Computed values

crystal  symmetry  system  functional  result  measured
Al2Fe6C  P4/mmm  point defect Mo_Fe (14-fold site), 1-in-24 replacement  r²SCAN  mean density of states in a window of roughly ±0.4 eV centred on E_F 0.634 states/eV per atom; spin polarization ratio near the Fermi energy -37.91 %; net magnetic moment of the simulation cell (spin only) 49.89 μ_B; largest atomic spin magnetic moment 2.696 μ_B  -
LiSbO2  P4mm  ultrathin sheet, N = 3 layers  LDA  harmonic mean of the directional hole effective masses 0.729 m_0  -
wurtzite ZnO  P63mc  (10-10) surface, 5.7 Å film  PBE  IP 5.85 eV  ionisation energy = 7.82 eV ((10-10) face)
rhombohedral graphite (C)  R-3m  ultrathin sheet, N = 4 layers  r2SCAN+rVV10  energy of cleavage 0.44 J/m²  -